δ-WN, uniaxially strained by +1% along [1-100] | PET-OMat-S (machine-learned potential) | energy relative to the unstrained cell: 1.644 meV/atom | uniaxial stress, positive in tension: 4.820 GPa
NbSSe, two-dimensional structure, under an in-plane biaxial strain of +1.5% | GFN1-xTB (tight binding) (remark: without LO-TO splitting) | highest zone-center phonon frequency: 312 cm⁻¹
Sn2S3Se in P21/m, -1.5% biaxial strain in the (001) plane | PBE+D3(BJ) | energy relative to the unstrained cell: 4.767 meV/atom | mean in-plane stress, positive in tension: -2.201 GPa
GaN | r2SCAN | lowest optical phonon at the zone centre (negative if imaginary): 142.6 cm⁻¹
Li2AuSb in F-43m, uniaxially strained by +0.8% along [111] | r2SCAN | volume: 17.6 Å³ per atom [experimental value: unstrained Li2AuSb (F-43m): volume 16.71 Å³/atom (diffraction)]
NbRuCo in Imma | PBEsol | longest distance from Co to its first shell of neighbours: 2.441 Å
In5PAs3Sb in Cm | LAK | mean electron effective mass: 0.04 electron masses
Li2HgBi in F-43m, cell parameters taken from Li2AuBi | r²SCAN+SOC | density of states within about 0.2 eV of the Fermi level: 0.583 states/eV per atom | mean Fermi velocity: 4.908 10⁵ m/s